{"formula": "monoclinic indium monoselenide", "xc": "PBEsol+D3(BJ)", "calculated band gap [eV]": 0.49, "measured": "InSe (rhombohedral, R3m): band gap 1.32 eV (indirect)"}
{"formula": "cubic tungsten(VI) oxide", "case": "(001) plane strained biaxially by -1%", "xc": "DFT-PBE", "minimum optical phonon frequency ω_min at the Γ point (imaginary modes negative) [cm⁻¹]": -304.2}
{"formula": "La2ZrCo10Ni6", "sg": "R3m", "xc": "DFT-PBE", "formation enthalpy [eV atom⁻¹]": -0.12}
{"formula": "gallium(III) arsenide (GaAs)", "case": "uniaxial [111] strain of +2%, laterally clamped", "xc": "DFT-PBEsol", "mean NN distance [Å]": 2.462, "shortest Ga–X distance (X in the first shell) [Å]": 2.462, "longest Ga–neighbour distance in the first coordination sphere [Å]": 2.483}
{"formula": "CuGaOSe", "sg": "P3m1", "case": "in the CuGaOTe lattice", "xc": "DFT-PBEsol", "remark": "doubtful", "avg. Fermi velocity vF [10⁵ m/s]": 3.331}
{"formula": "MoSSe", "sg": "P3m1", "case": "(0001) plane strained biaxially by -0.5%", "xc": "PET-OMat-S+D3(BJ) (machine-learned potential)", "atomic volume [Å3/atom]": 18.4}
{"formula": "Cd₄HgS₅", "sg": "P6₃mc", "xc": "DFT (r2SCAN)", "calculated lowest direct band-gap energy E_dir [eV]": 0.898}
{"formula": "ZrTiN₂", "sg": "P3m1", "case": "(0001) plane strained biaxially by +1%", "xc": "DFT (LDA)", "atomic volume [Å3/atom]": 10.5}
{"formula": "Cs₂SnBrI₅", "sg": "I4mm", "xc": "DFT-PBEsol", "formation enthalpy [eV atom⁻¹]": -1.18}
{"formula": "W₂SSe₃", "case": "two-dimensional structure", "xc": "DFT-PBEsol", "workfunction [eV]": 5.08}
{"formula": "ZnSiN2", "sg": "P3m1", "xc": "DFT-PBEsol", "unit-cell parameter a [Å]": 3.044, "cell length c [Å]": 5.210, "mass density [g/cm3]": 4.825, "mean NN distance [Å]": 1.781}
{"formula": "Sc₂HfSiO₇", "sg": "Cm", "xc": "MACE-MPA-0+D3(BJ) (machine-learned potential)", "formation enthalpy [eV atom⁻¹]": -3.50}
{"formula": "Al₆P₅As", "sg": "R3", "case": "in the Ga₆P₅As lattice", "xc": "DFT-PBE", "calculated band gap [eV]": 1.91}
{"formula": "HfTaNb₂N₄", "sg": "P3m1", "xc": "PET-MAD-S 1.6 (machine-learned potential)", "formation enthalpy [eV atom⁻¹]": -1.43}
{"formula": "cubic rubidium zinc fluoride", "case": "+1.5% biaxial (111) strain at constant perpendicular cell length", "xc": "PW91", "calculated lowest direct band-gap energy E_dir [eV]": 4.596}
{"formula": "GaAlO₃", "sg": "Cm", "case": "(100) plane strained biaxially by -2%", "xc": "SevenNet-l3i5 (machine-learned potential)", "E(ε) − E(0) [meV per atom]": 6.943, "mean in-plane stress (negative in compression) [GPa]": -5.488}
{"formula": "Hf₃ZrS₈", "sg": "C2/m", "case": "+1% [001] uniaxial strain", "xc": "CHGNet 0.3.0+D3(BJ) (machine-learned potential)", "E(ε) − E(0) [meV per atom]": 0.285, "uniaxial stress (tension positive) [GPa]": 0.369}
{"formula": "SrBiSbO₆", "sg": "P312", "xc": "DFT (r2SCAN)", "minimum optical phonon frequency ω_min at the Γ point (imaginary modes negative) [cm⁻¹]": 109.6, "mean clamped-ion dielectric constant": 3.664, "polarization-averaged long-wavelength refractive index": 1.914}
{"formula": "MgGeHf2O6", "sg": "R3", "xc": "rev-vdW-DF2", "atomic volume [Å3/atom]": 12.3}
{"formula": "Ti3Mo5N8", "sg": "Pmm2", "case": "-1.5% uniaxial strain along [001]", "xc": "DFT-PBE", "atomic volume [Å3/atom]": 9.8}
{"formula": "Ta₂Nb₃C₂N₃", "sg": "Amm2", "case": "+3.6% biaxial (001) strain at constant perpendicular cell length", "xc": "DFT (r2SCAN)", "mean NN distance [Å]": 2.277, "shortest N–X distance (X in the first shell) [Å]": 2.248, "longest N–neighbour distance in the first coordination sphere [Å]": 2.323}
{"formula": "ScCuSi", "sg": "P-62m", "xc": "SevenNet-0 (machine-learned potential)", "formation enthalpy [eV atom⁻¹]": -0.69}
{"formula": "VSn₂S₆", "sg": "P3̄m1", "case": "(0001) plane strained biaxially by -2%", "xc": "PBE+D3(BJ)", "net magnetization [Bohr magnetons per atom]": 0.11}
{"formula": "HgZnSe₂", "sg": "P3m1", "case": "uniaxial [0001] strain of +2%, laterally clamped", "xc": "DFT-PBEsol", "E(ε) − E(0) [meV per atom]": 3.123, "uniaxial stress (tension positive) [GPa]": 2.034}
{"formula": "lithium antimonate (LiSbO₃)", "sg": "R3̄", "case": "(112̄0) plane strained biaxially by -4.5%", "xc": "DFT-PBE", "atomic volume [Å3/atom]": 11.1, "measured": "unstrained LiSbO3 (Pnna): volume 10.78 Å³/atom (diffraction)"}
{"formula": "CaTi₂O₄", "sg": "Cmcm", "case": "-1.6% [010] uniaxial strain", "xc": "DFT-PBE", "atomic volume [Å3/atom]": 10.8, "measured": "unstrained CaTi2O4 (Cmcm): volume 10.87 Å³/atom (diffraction)"}
{"formula": "NiFe", "sg": "Pm3̄m", "xc": "DFT (r2SCAN)", "average DOS within approximately ±0.2 eV of the Fermi level [states/eV per atom]": 1.287, "avg. Fermi velocity vF [10⁵ m/s]": 3.214, "spin polarisation of the electronic states near the Fermi level [%]": -79.20, "largest single-site spin moment (m_max) [μB]": 3.051, "measured": "NiFe (alloy, Fm-3m): ordered moment 2.6 μB (for Fe, neutron diffuse scattering)"}
{"formula": "BaPbTiO₄", "sg": "I4mm", "xc": "DFT-PBEsol", "mass density [g/cm3]": 7.394, "mean NN distance [Å]": 2.153, "unit-cell parameter a [Å]": 3.939, "cell length c [Å]": 13.21, "mean bond length between the Pb site and its 9 nearest neighbours [Å]": 2.735}
{"formula": "zinc-blende gallium(III) nitride", "sg": "F4̄3m", "xc": "DFT-PBE", "Hill shear modulus [GPa]": 103.3, "Young's modulus E in the Hill approximation [GPa]": 257.8, "elastic tensor component C11 [GPa]": 252.6, "elastic tensor component C12 [GPa]": 129.8, "elastic tensor component C44 [GPa]": 146.3, "measured": "C11 285 GPa (4.7 K, picosecond acoustics); GaN (F-43m): Young's modulus 293 GPa (film, Berkovich nanoindentation), C12 149 GPa (film, 515 nm, 295 K, surface Brillouin scattering), C44 157.7 GPa (film, 515 nm, 295 K, surface Brillouin scattering); GaN (P63mc): shear modulus 118 GPa"}
{"formula": "SnSi₄C₅", "sg": "R3m", "case": "-1.6% [0001] uniaxial strain", "xc": "DFT-PBE", "atomic volume [Å3/atom]": 11.5}
{"formula": "Fe3SnGe", "sg": "R3m", "case": "-2.25% biaxial strain in the (0001) plane", "xc": "optB86b-vdW", "average DOS within approximately ±0.2 eV of the Fermi level [states/eV per atom]": 0.679, "spin polarisation of the electronic states near the Fermi level [%]": -0.20, "largest single-site spin moment (m_max) [μB]": 2.003}
{"formula": "Ru₄Pt₂NiAl₇", "sg": "P4mm", "xc": "WC", "average DOS within approximately ±0.4 eV of the Fermi level [states/eV per atom]": 0.447}